{"formula": "AgBrCl4", "sg": "C2/c", "xc": "PBE", "calculated band gap [eV]": 1.39}
{"formula": "matlockite-type BiOI", "xc": "HSE06+D3", "calculated band gap [eV]": 2.43, "lab value": "band gap = 1.79 eV (matlockite (PbFCl) type)"}
{"formula": "Zr2BCl2", "sg": "P-3m1", "xc": "r²SCAN+rVV10", "calculated band gap [eV]": 0.00}
{"formula": "Zn2NI", "sg": "Pnma", "xc": "r²SCAN+rVV10", "calculated band gap [eV]": 2.34}
{"formula": "CdAl2Se4", "sg": "Pc", "xc": "HSEsol", "calculated band gap [eV]": 3.04, "lab value": "CdAl2Se4 (I-4): band gap = 2.95 eV (single crystal, 295 K, transmittance and reflectance)"}
{"formula": "TlSe-type TlInS2", "xc": "G0W0 with spin-orbit coupling", "calculated band gap [eV]": 1.66, "lab value": "TlInS2 (C2/c): band gap = 2.2 eV (indirect)"}
{"formula": "LiLa5S8", "sg": "I-4", "xc": "r2SCAN", "calculated band gap [eV]": 2.25}
{"formula": "NaCu2InI6", "sg": "R3", "xc": "HSE06", "calculated band gap [eV]": 1.94}